First-principles data

We ran r2SCAN meta-GGA on neutral hydrogen at an interstitial site (H_i) in CuO (I4/m) (32-atom simulation cell) and found that its average DOS within approximately ±0.4 eV of the Fermi level is 0.519 states/eV per atom.

We ran DFT (PBEsol) on a slab cut parallel to the (110) plane of MgZr2Pt (thickness ≈ 12 Å, Cd substituted for the outermost Mg) and found that its work function Φ is 4.0 eV.

We ran DFT (PBEsol) on the epsilon-TaN(10-10) surface (P-62m) (16.5-Å-thick slab) and found that its work function Φ is 4.5 eV. When TaN (phase not stated) is measured, the work function is 4.3 eV (film, approximate, gate metal).

We ran BLYP on Zr3Co2Sn3 (P-62m) and found that its average DOS within approximately ±0.4 eV of the Fermi level is 0.682 states/eV per atom.

When Rb2Zn2OS2 (C2/m) is calculated with r2SCAN+rVV10, the calculated widest gap in the density of states around EF is 2.906 eV and the calculated E_LUMO − E_HOMO is 2.906 eV.

When the PbVAsO6(11-20) surface (P312) (5.0-Å-thick slab) is calculated with HISS+SOC, the calculated smallest direct gap is 4.629 eV.

We ran MGGAC on a slab cut parallel to the (001) plane of Na2TiO3 (thickness ≈ 8 Å, Ag substituted for the outermost Na) and found that its electron affinity χ is 3.4 eV.

We ran optPBE-vdW on Hf2Ni2Zn3 (C2/m) (remark: doubtful: it includes the strain energy of another functional's geometry) and found that its enthalpy of formation is -0.4 eV/atom.

When a neutral sulfur vacancy defect (Vac_S) (9-fold site) in Bi2OS2 (Cmc21) (30-atom simulation cell) is calculated with DFT (PBEsol) (remark: doubtful), the calculated widest gap in the density of states around EF is 0.547 eV. Experiment gives undoped Bi2OS2 (tetragonal layered, CeOBiS2 type, P4/nmm) a band gap of 0.99 eV (powder, diffuse reflectance).

We ran AM05 on cobalt at the iron position (Co_Fe) (site 1 of 4) in Fe7PtNi6 (P4/mmm) (14.3% Co doping) and found that its average DOS within approximately ±0.4 eV of the Fermi level is 0.879 states/eV per atom, its spin polarization ratio near the Fermi energy is -46.25 %, its total magnetization of the cell is 21.59 μB and its maximum atom-resolved spin moment is 2.593 μB.

We ran vdW-DF2 on the Ti2N(10-11) surface (P-31m) (12.9-Å-thick slab) and found that its work function Φ is 3.5 eV.

When the Al2VO5(001) surface (Cmcm) (14.3-Å-thick slab) is calculated with r2SCAN meta-GGA, the work function Φ is 5.7 eV.